Simulation summary

At the r²SCAN level, a-InGaZnO4 with interstitial O (at a site where it rests at charge 0 as a peroxide ion, with O bonded to Ga at 2.00 Å, Zn at 2.28 Å, and O bonded to Ga at 1.93 Å, Zn at 2.14 Å, In at 2.43 Å) (remark: a learned potential made the glass; not checked against measurements, and a related check on crystals missed; the RPA puts such levels lower in energy; one site in one model; includes a lasting rearrangement of the glass) shows a transition level below conduction band (0/-2) of 0.74 eV. According to PBEsol, SrTiO3 (perovskite, 8 f.u.) with W-for-Ti substitution (×1) and Sr vacancy (×1) (lowest arrangement found, stress-free, space group R3, pseudocubic axes a ≤ b ≤ c) (remark: the same calculation in r2SCAN+rVV10 missed its lab check; the cell is polar, so this may be a frozen ferroelectric's response; omits the quantum motion that keeps real SrTiO3 non-polar) has a soft-mode frequency along a of 117 cm-1, a soft-mode frequency along b of 117 cm-1, a soft-mode frequency along c of 117 cm-1, a soft-mode share of the ionic permittivity along a of 0.13, a soft-mode share of the ionic permittivity along b of 0.13 and a soft-mode share of the ionic permittivity along c of 0.13. At the r²SCAN ΔSCF on HSE06 geometries level, a Si atom (bonded to 4 O at 1.58 to 1.65 Å; 3.1 Å from the defect's centre; 4.7 Å into the amorphous SiO2 from the interface) at interstitial H (charge +1; 5.1 Å into the amorphous SiO2 from the interface) in a stack of SiO2 on Si(111) (remark: atoms' shifts narrowly missed their lab check; one small model of the interface; the frozen core made Si's shifts 12% too large in test molecules; includes this model's interface dipole) shows a core-level Si 2p binding-energy shift (relative to the mean line inside the Si without the defect) of 4.68 eV. At the PBEsol level, the band of the symmetric C-H stretch of CH3 bonded to Si (2 modes per cell) at the reacting site after the step O-H* + O-SiMe2(NMe2)* → (O)2SiMe2* + HNMe2 (earlier: SiMe2(NMe2)2 binds at O-H and loses NMe2 as HNMe2) on amorphous SiO2 with 4.1 OH/nm² (cell area 1.5 nm²) (remark: one small patch, and a learned potential made the glass; the product may have lower forms) shows a mean length of the stretching bonds of 1.103 Å. At the r²SCAN+rVV10 level, the reaction [O]* + MoCp2H2 → H* + [O]MoH(C5H5)2 (MoCp2H2 = bis(cyclopentadienyl)dihydridomolybdenum) at a full inhibitor layer of acetic acid (bound by AcOH → C2H3O* + O* + ½ H2; 3.9 per nm²), less one molecule per cell, on bare Mo(110) (1.54 nm² cell) (remark: not checked against measurements; a spectator ligand has slipped on or left its metal; from a constrained structure, not a true saddle) shows a transition-state energy (relative to the separated reactants) of -0.88 eV and an activation barrier (from the adsorbed state) of 0.31 eV. According to ωB97X-D3(BJ), gaseous BaCl⁺ (singlet, cation of: barium monochloride) has a Hirshfeld charge on the Ba atom of 1.34 e and a Hirshfeld charge on the Cl atom of -0.34 e. According to r²SCAN with HSE06 band edges, Cl_F in alpha-AlF3 (at the chemical-potential limit giving the lowest formation energy, Δμ(Cl) = -2.37 eV, Δμ(F) = -5.17 eV (elemental references)) (remark: the defect may not keep this charge in a larger cell; an unsure finite-size correction; not checked against measurements) has a formation energy with Fermi level at valence band top (charge +4) of -1.09 eV and a formation energy with Fermi level at valence band top (charge +3) of -1.55 eV. At the HSE06 on r²SCAN+rVV10 geometries level, zinc blende GaN with Ca on 25% of the cation sites and Hf on 25% of the cation sites (stress-free, one quasi-random Ga24Ca12Hf12N48 cell) (remark: not checked against measurements) shows a highest filled level relative to the wurtzite phase's (aligned at the anions) of -0.04 eV and a lowest empty level relative to the wurtzite phase's (aligned at the anions) of -0.27 eV. According to transition-state theory on optB88-vdW//r²SCAN+rVV10, tetrakis(dimethylamido)zirconium adsorbed on a full inhibitor layer of (dimethylamino)trimethylsilane (bound by SiMe3(NMe2) → SiC5H14N* + ½ H2; 2.0 per nm²) on bare W(110) (1.48 nm² cell) (remark: not checked against measurements; with estimated vibrations) has a log10 of the rate constant of molecular desorption in s⁻¹ (150 °C) of 9.6, a log10 of the rate constant of molecular desorption in s⁻¹ (250 °C) of 11.4 and a log10 of the rate constant of molecular desorption in s⁻¹ (350 °C) of 12.6. At the ωB97M-V/SMD//B3LYP-D4 level, the aqueous cleavage of the Si-Ge bond of Si(GeH3)3-GeH3 (a cluster model of SiGe) by water (3 further explicit waters, in pure water, direct path with no adduct) (remark: this method missed its lab check; no saddle was found, so a constrained structure stands in for it) shows an electronic energy of the first transition state relative to the separated reactants (Si-O forms, Si-Ge breaks and H transfer) of 97.2 kJ/mol. At the ωB97M(2)//PBE0-D3(BJ) level, the gas-phase reaction GaBr3(NCMe) → GaBr3 + MeCN (NCMe: acetonitrile) (remark: this method missed its lab check) shows a bond dissociation enthalpy at 298 K of 79.4 kJ/mol. According to PBEsol, YPtGe (Pnma) (structure optimized with r2SCAN, axes chosen so that c > a > b) has a ballistic conductance per area (across the (111) plane) of 0.480 ×10¹⁵ S/m². At the LC-ωPBE-D3(BJ)/SMD//B3LYP-D4 with no outer waters level, the aqueous conversion of [CoF5(H2O)]²⁻ (octahedral, singlet) to [CoF5]²⁻ (trigonal bipyramidal, quintet) (reaction balanced with liquid water) (remark: not checked against measurements; a species may have a lower form) shows a standard Gibbs energy change at 25 °C of -35.8 kJ/mol. At the LDA level, Mg-doped polar orthorhombic ZrO2 (Pca2₁) with Mg on 9.38% of cation sites and charge-compensating vacancies on 4.69% of O sites (zero external stress, one Zr29Mg3O61 SQS supercell, one domain, index 1 for the long axis and 3 for the polar axis, pointing along P relative to fluorite) (remark: not checked against measurements; a more distorted form of the stress-free polar phase is lower) shows an elastic constant C11 of 292 GPa, an elastic constant C22 of 378 GPa, an elastic constant C33 of 356 GPa, an elastic constant C23 of 128 GPa, an elastic constant C13 of 92 GPa and an elastic constant C12 of 135 GPa. According to PBEsol, Ag (Fm-3m) has a volume of 16.6 Å³ per atom. When it is measured, the volume is 17.05 Å³/atom (293 K, diffraction). At the ωB97M-V//r²SCAN+rVV10 level, the reaction O-Hf(NEt2)3* + H2O → O-Hf(NEt2)2(OH)* + HNEt2 (co-reactant's ligand exchange; following O-H* + Hf(NEt2)4 → O-Hf(NEt2)3* + HNEt2; the grafted Hf is bonded to two O of the surface) on hydroxylated monoclinic HfO2(-111) with 2.3 terminal and 2.3 bridging OH/nm² (1.31 nm² surface cell) (remark: r2SCAN+rVV10 missed its lab check on barriers; a higher saddle may lie on the way; the barrier may be largely the molecule's release from another site) shows an activation barrier (from the adsorbed state) of 1.83 eV, a transition-state energy (relative to the separated reactants) of 0.52 eV and a reverse barrier (from the adsorbed products) of 0.89 eV. At the RPBE ΔSCF on r²SCAN+rVV10 geometries level, a C atom (in C8H10O2Ru; bonded to 3 C and Ru; one of 2 alike) of the adsorbed product of the step Ru(dmbd)(CO)3 → Ru(dmbd)(CO)2* + CO* (dmbd = 2,3-dimethylbutadiene) on pristine Al(111) (at a coverage of 0.91/nm²) (remark: not checked against measurements; the product may have lower forms) shows a core-level C 1s binding-energy shift (relative to C bonded to 3 C and Ru in gaseous Ru(dmbd)(CO)3, after adding the adsorbate-free surface's work function) of -1.83 eV. At the HSE06 on r²SCAN geometries level, an O atom (bonded to 3 Ga; 3.74 Å from the defect) at an O vacancy (charge +2; the missing O was bonded to 3 Ga; nearest metals Ga at 1.9 Å, Ga at 2.1 Å, Ga at 2.3 Å, Ga at 3.0 Å and Ga at 3.1 Å) in amorphous form of Ga2O3 (remark: such values missed their lab check; a learned potential made the glass; includes a lasting rearrangement of the glass) shows a quadrupole coupling C_Q of ¹⁷O of 5.46 MHz. According to optB88-vdW//rev-vdW-DF2, the reaction Ti(N(CH3)2)(NH2)(Cp)* + H* → Ti(NH2)(Cp)* + HN(CH3)2* on N/Ti-terminated TiN(100) (remark: this method puts whole depositions too far uphill) has a reaction energy (each species adsorbed separately) of 0.46 eV. At the HSE06 on r²SCAN+rVV10 geometries level, a free-standing (100) film of 6 cation layers cut from antipolar orthorhombic (Pbca) Hf0.5Zr0.5O2 (indexed on a 10.0 × 5.2 × 5.1 Å cell, Hf and Zr in alternate planes, with 2 × (O replaced by 2 F) on each face per 27 Å² cell) (remark: not checked against measurements; the k-mesh can miss a band edge) shows an electron affinity (from the bulk band edge, mean of both faces) of 3.13 eV. According to PBEsol, randomly placed interstitial B atoms in Rh (Fm-3m) (5.8 per 100 lattice sites) has a density of 12.3 g/cm³ and a volume change from the perfect crystal with as many sites (uncertain by 0.5 points or more) of 3.7 %. At the r²SCAN level, P at the (21-31) twin boundary in hcp Ru (substituting for Ru 1.4 Å from the boundary plane, one solute atom per 0.93 nm²) (remark: this method missed its lab check) shows a segregation energy from a substitutional site in bulk Ru (negative if bound) of -1.36 eV. According to harmonic transition-state theory on optB88-vdW//rev-vdW-DF2, the reaction CHCO* + O* → CCO* + OH* on Cu(111) (remark: the same calculation in rev-vdW-DF2 missed its lab check on barriers) has a log10 of the forward rate constant in s⁻¹ (200 °C, per site at unit coverages) of 7.9, a log10 of the forward rate constant in s⁻¹ (300 °C, per site at unit coverages) of 8.7, a log10 of the forward rate constant in s⁻¹ (400 °C, per site at unit coverages) of 9.4 and a log10 of the backward rate constant in s⁻¹ (300 °C, per site at unit coverages) of 4.1. At the r²SCAN level, SrRh6As4 (P-6m2) (cell and coordinates from the r²SCAN meta-GGA) shows a product ρλ of resistivity and mean free path (constant mean free path, along a) of 18.9 ×10⁻¹⁶ Ω m², a product ρλ of resistivity and mean free path (constant mean free path, along c) of 18.9 ×10⁻¹⁶ Ω m² and a product ρλ of resistivity and mean free path (constant mean free path, from the conductivity's mean over directions) of 18.9 ×10⁻¹⁶ Ω m². At the r²SCAN + Boltzmann transport with a constant mean free path level, LiTi3S6 (P-3m1) (cell and coordinates from the r²SCAN meta-GGA) (remark: this method missed its lab check; without dispersion, so weakly bound layers or chains may lie too far apart; so anisotropic that a polycrystal's value can lie far from the mean; numerically unsure, as it hardly conducts in one direction) shows an ordinary weak-field Hall coefficient at 295 K (negative if electron-like) (field along a) of -7.90 ×10⁻¹⁰ m³/C, an ordinary weak-field Hall coefficient at 295 K (negative if electron-like) (field along c) of -8.79 ×10⁻¹⁰ m³/C and an ordinary weak-field Hall coefficient at 295 K (negative if electron-like) (averaged over directions) of -8.20 ×10⁻¹⁰ m³/C. According to ωB97M-V//r²SCAN+rVV10, the reaction Si-H* + Hf(MeCp)2Me(OMe) → Si-Hf(MeCp)2Me* + MeOH (Hf(MeCp)2Me(OMe) = methoxo(methyl)bis(methylcyclopentadienyl)hafnium) on H/Si(100)-(2×1) at one H per dimer atom (1.18 nm² supercell) (remark: r2SCAN+rVV10 missed its lab check on barriers; a lower path may exist; the saddle may be that of another motion) has an activation barrier (from the adsorbed state) of 1.49 eV and a transition-state energy (relative to the separated reactants) of 0.64 eV. At the r²SCAN level, an In atom (bonded to 5 O; 3.62 Å from the defect) at interstitial H (charge -1; as a hydroxyl; nearest metals Zn at 2.3 Å, In at 2.6 Å, Ga at 2.7 Å, In at 2.8 Å and Ga at 2.8 Å) in amorphous indium gallium zinc oxide with an atomic ratio of In:Ga:Zn = 1:1:4 (remark: such values missed their lab check, which had only other elements; a learned potential made the glass; it may ionize in a larger cell; metals trap two of the electrons, and in HSE06 such forms are almost never as stable as charge +1) shows a quadrupole coupling C_Q of ¹¹⁵In of 230 MHz and a field-gradient asymmetry η of 0.13. According to PBE0-D3(BJ)/SMD//B3LYP-D4, the aqueous cleavage of the Si-N bond of Si(NH2)3-N(SiH3)2 (a cluster model of silicon nitride) by HF with H3O⁺ (3 further explicit waters, etchant at 1 mol/L, its parts already together, an alternative to the lowest path found, associative path) (remark: this method missed its lab check; ωB97M-V's Si-N barriers are far below those from measured etch rates) has a Gibbs energy barrier at 25 °C (largest rise from the reactants or any minimum reached first) of 80.9 kJ/mol. According to HSE06, tetragonal (P42/nmc) HfO2 with Gd on 6.25% of the cation sites, Ti on 3.12% of the cation sites and compensating vacancies on 1.56% of the O sites (stress-free, one quasi-random Hf29Gd2TiO63 cell) (remark: not checked against measurements; the tetragonal cell is distorted, and is tetragonal only on average; 4f levels left out) has a calculated band gap (counting any defect levels) of 5.46 eV. According to r²SCAN+rVV10, AlMe2Cl adsorbed on Si0.5Ge0.5(100)-(2×1), with one Cl on each dimer atom (0.82 intact molecules per nm²) (remark: not checked against measurements; one random arrangement of the alloy; counts from the monomer, though the vapour can be largely dimers; at best metastable, as a reacted form is lower in r2SCAN+rVV10) has an adsorption energy (negative if bound) of -0.52 eV. At the r²SCAN+rVV10 level, a slab model of the monoclinic ZrO2 (-101) surface (P21/c, free-standing, 8 cation layers) (with 1 NH in place of 1 O per face in a 35 Å² surface unit cell) (remark: not checked against measurements) shows a spacing between cation layers 1 and 2 (counted from the surface, mean of both faces) of 1.804 Å, a spacing between cation layers 2 and 3 (counted from the surface, mean of both faces) of 1.974 Å, a spacing between cation layers 3 and 4 (counted from the surface, mean of both faces) of 1.994 Å and a spacing between cation layers 4 and 5 (counted from the surface, mean of both faces) of 1.960 Å. At the ωB97M-V/SMD//B3LYP-D4 with 12 explicit outer waters plus a DLPNO-CCSD(T) correction found without them level, the aqueous-phase deprotonation step [NbOF3(H2O)2] → [NbOF3(OH)(H2O)]⁻ + H⁺ (remark: the same calculation in ωB97M-V/SMD missed its lab check; the method's mean absolute error on like measurements is 1.9 log units) shows a pKa at 25 °C of 3.9.